Q: What does optB88-vdW give for WMo₃Te₈ [Imm2] (remark: doubtful)?
A: The electron band mass is 0.59 m₀.

Q: What does PBEsol give for Li₆CdCl₈ [Fm3̄m]?
A: The electron band mass is 0.45 m₀.

Task: estimate the GFN1-xTB (tight binding) result for SnSi₆C₇ [R3m].
Answer: electron band mass 0.82 m₀

Task: estimate the revPBE result for K₂NaGaP₂ [Ibam] (uniaxial strain ε = +3% along [010]).
Answer: electron band mass 0.19 m₀

Q: What does PBE give for Sn₂HfZrO₆ [P4/mmm] (remark: doubtful)?
A: The electron band mass is 0.25 m₀.

Task: estimate the SCAN result for Sc₅In₂N₇ [C2/m].
Answer: electron band mass 0.42 m₀

Task: estimate the PBE+D3(BJ) result for Hf₂S₃Se [P3m1] (under +2.25% shear between [0001] and [112̄0]) (remark: doubtful).
Answer: electron band mass 0.59 m₀

Q: What does PBE give for NaLiMn₂O₄ [P2]?
A: The electron band mass is 1.61 m₀.

Q: What does r²SCAN+rVV10 give for SnGe₂N₄ [Imma] (under biaxial strain of +1% in the (001) plane)?
A: The electron band mass is 0.17 m₀.

Q: What does PW91 give for PbHgSSe [R3m] (remark: doubtful)?
A: The electron band mass is 0.29 m₀.

Task: estimate the PBEsol result for InAlAs₂ [P3m1] (uniaxial strain ε = +2.4% along [0001]) (remark: doubtful: the gap is so narrow that the bands may be inverted).
Answer: electron band mass 0.03 m₀

Task: estimate the r2SCAN result for Sc₂ZnO₄ [R3m].
Answer: electron band mass 0.79 m₀

Task: estimate the MS2 result for a 2D form of CaH₂O₂ (lattice fixed to that of CdH₂O₂).
Answer: electron band mass 0.77 m₀

Q: What does r2SCAN give for MgCdZn₈Se₁₀ [P3m1] (under biaxial strain of +3% in the (101̄0) plane)?
A: The electron band mass is 0.13 m₀.

Q: What does PBE give for CsLi₃S₂ [P3̄m1] (under biaxial strain of -2% in the (0001) plane)?
A: The electron band mass is 0.44 m₀.

Task: estimate the LDA result for Li₂TaNbO₆ [R3] (remark: doubtful).
Answer: electron band mass 1.12 m₀

Task: estimate the LDA result for bismuth sulphide [Pnma] (uniaxial strain ε = -2% along [010]).
Answer: electron band mass 0.48 m₀
Experimentally, Bi2S3 (Pnma) has an electron mass of 0.76 m_e (polycrystal, 3.4e+19 carriers per cm³, 295 K).

Q: What does LDA give for Hf₂TiSiO₈ [Cmm2]?
A: The electron band mass is 1.33 m₀.

Q: What does LDA give for Cd₄SSeTe₂ [Pm] (under 1.5 GPa pressure)?
A: The electron band mass is 0.06 m₀.

Task: estimate the PBE+D3(BJ) result for B1 caesium iodide (under biaxial strain of +3% in the (001) plane).
Answer: electron band mass 0.36 m₀
As measured, unstrained CsI (CsCl type, Pm-3m) has an electron mass of 0.96 m_e (polaron mass).

Task: estimate the LDA result for In₂GeHfO₇ [Cm].
Answer: electron band mass 0.36 m₀

Task: estimate the GFN1-xTB (tight binding) result for boron nitride [P6̄m2] (under biaxial strain of +4.5% in the (0001) plane, other dimensions fixed) (remark: doubtful).
Answer: electron band mass 1.65 m₀

Q: What does PBEsol give for a sheet of Sn2SeTe (+3% biaxial strain in its plane) (remark: doubtful: the k-points may have missed a band edge, or a crossing of bands)?
A: The electron band mass is 0.10 m₀.

Task: estimate the PBEsol result for HfZr2SiO8 [Amm2] (on the lattice of HfZr2GeO8).
Answer: electron band mass 0.73 m₀

Task: estimate the LDA result for CdI2-type magnesium diiodide (under biaxial strain of +1.2% in the (0001) plane).
Answer: electron band mass 0.46 m₀

Q: What does r2SCAN give for hexagonal chromium disilicide (uniaxial strain ε = -1.2% along [0001])?
A: The electron band mass is 0.89 m₀.
Measurements on unstrained CrSi2 (C40, P6222) find an electron mass of 20.2 m_e (density-of-states).

Task: estimate the PBE result for In₂Ag₄Cl₅Br [P3m1] (under biaxial strain of +2% in the (101̄0) plane, other dimensions fixed).
Answer: electron band mass 0.42 m₀

Q: What does PBE+D4 give for Sr₂CaF₆ [Immm]?
A: The electron band mass is 0.53 m₀.

Q: What does PBE give for Mg₂GeSiN₄ [Pc] (+3.6% strain along [100], no Poisson relaxation)?
A: The electron band mass is 0.28 m₀.

Task: estimate the r2SCAN result for Y₂InGaO₆ [P6̄m2].
Answer: electron band mass 0.41 m₀

Task: estimate the PBEsol result for NaLiS2 [P3m1] (+1.5% biaxial strain in the (0001) plane) (remark: doubtful: the differences between the cells may be largely numerical noise or rounding).
Answer: electron band mass 0.57 m₀

Q: What does PBE+D3(BJ) give for W₃MoSe₄Te₄ [Pmm2] (uniaxial strain ε = +1% along [001]) (remark: doubtful)?
A: The electron band mass is 0.60 m₀.